DFT-r2SCAN run on tetragonal Ga₅NiLu in P4/mmm finished: mean atomic volume = 16.6 Å3/atom
DFT-r2SCAN run on rhombohedral SnEu₃SeTe₃ in R3m finished: magnetic moment = 2.62 μB per atom
DFT-HSE06 run on rhombohedral PbAu₃Mg₄ in R3̄m finished: theoretical E_gap = 0.00 eV
v2-sregTM run on tetragonal plutonium disilicide in I4₁/amd (remark: not the ground state) finished: magnetic moment = 1.81 μB per atom
DFT (LDA) run on CdHfN2 in I41/amd finished: conduction-band effective mass = 0.23 mₑ
DFT-PBEsol run on α-lithium nitride, biaxially strained by +2% in the (0001) plane, cell otherwise fixed (remark: without LO-TO splitting) finished: ω_max(Γ) = 682 cm⁻¹
DFT-HSE06 run on In4NAs3 in P3m1, +3% uniaxial strain along [0001] finished: near-Fermi-level density of states (DOS, window half-width ≈ 0.2 eV) = 0.071 states/eV per atom, strain energy per atom = 7.437 meV/atom, uniaxial stress (+ tensile, − compressive) = 3.193 GPa
r²SCAN+D3(BJ) run on orthorhombic In₉Zn₃SrBa₂ in Fmm2 finished: near-Fermi-level density of states (DOS, window half-width ≈ 0.4 eV) = 0.316 states/eV per atom
HSEsol run on tetragonal Co₂KS₂ in I4/mmm finished: near-Fermi-level density of states (DOS, window half-width ≈ 0.2 eV) = 0.126 states/eV per atom, spin polarisation of the electronic states near the Fermi level = -100 %, maximum local spin moment = 2.311 μB
DFT-r2SCAN run on orthorhombic Au₂V in Cmcm, +2.4% biaxial strain parallel to (010) finished: theoretical E_gap = 0.00 eV
DFT-PBEsol run on trigonal Mo₃Ti₃CN₅ in P3m1 finished: near-Fermi-level density of states (DOS, window half-width ≈ 0.4 eV) = 0.486 states/eV per atom
PBEsol+DMFT run on D03 trimanganese silicide, +1% axial strain in the [111] direction finished: max. long-lived d moment (PM state) = 2.249 μB, largest instantaneous d-shell moment m_inst = 2.716 μB
DFT-PBEsol run on LuAsO4 in I41/amd finished: photon energy at which the absorption coefficient reaches 10 μm⁻¹ = 4.872 eV, reflectance (589 nm) = 11.78 %, optical constant n at 589 nm = 2.045, extinction coefficient k at 589 nm = 0.000, optical constant n at 193 nm = 2.374, extinction coefficient k at 193 nm = 0.462
PBEsol+DMFT run on monoclinic Cr₄CP₃ in C2, under 8 GPa finished: max. long-lived d moment (PM state) = 0.238 μB, largest instantaneous d-shell moment m_inst = 1.904 μB, quasiparticle mass enhancement factor m*/m_b = 1.260
DFT-PBEsol run on rhombohedral IrCe₆O₁₂ in R3̄ finished: maximum local spin moment = 0.495 μB
r²SCAN+rVV10 run on orthorhombic ordered SnS₀.₅Se₀.₅ in Pmn2₁ finished: mean atomic volume = 25.9 Å3/atom
PBEsol+DMFT run on monoclinic Cr₂TiS₆ in C2/m, uniaxial ε_[010] = +1.5%, ε_⊥ = 0 finished: theoretical E_gap = 0.00 eV
BLYP run on BiAgSeTe in R-3m (remark: doubtful) finished: directional harmonic mean hole mass ⟨1/m_h*⟩⁻¹ = 0.448 mₑ
DFT-r2SCAN run on orthorhombic Al₂Cr₃B₂ in Cmmm, +2% biaxial strain parallel to (001) (remark: not the ground state) finished: first-shell Al bond distance (max.) = 2.290 Å, out-of-plane strain normal to (001) = -1.036 %
DFT-PBEsol run on Sr2GeO4 in P21/c finished: conduction-band effective mass = 0.38 mₑ
evGW0@r²SCAN run on GeI3 in R-3, -3% biaxial strain in the (10-10) plane finished: theoretical smallest valence-to-conduction band gap at the same k-point = 4.135 eV
DFT-r2SCAN run on rhombohedral GaInMgSiO₆ in R3 finished: conduction-band effective mass = 0.33 mₑ
HSE06+D3 run on hexagonal krypton in P6₃/mmc, under 0.5 GPa finished: theoretical smallest valence-to-conduction band gap at the same k-point = 8.701 eV, directional harmonic mean hole mass ⟨1/m_h*⟩⁻¹ = 2.208 mₑ [experiment: Kr (Fm-3m) at ambient pressure: band gap = 11.6 eV (exciton series limit in absorption and reflection)]
DFT-PBEsol run on cubic Sn₃P₄ in P4̄3m finished: Poisson's ratio (Voigt–Reuss–Hill average) = 0.224, polycrystalline longitudinal sound velocity = 4.184 km s⁻¹, polycrystalline shear wave velocity = 2.495 km s⁻¹, θ_D^el = 284.3 K